First-principles data

Sc3Pd2Mg3Si (space group #189) / TM / average volume per atom: 18.9 Å3/atom
NbTe4 (space group #124) / PET-MAD-S 1.6 (machine-learned potential) / average volume per atom: 30.4 Å3/atom; vs experimental value: volume 28.88 Å³/atom (diffraction)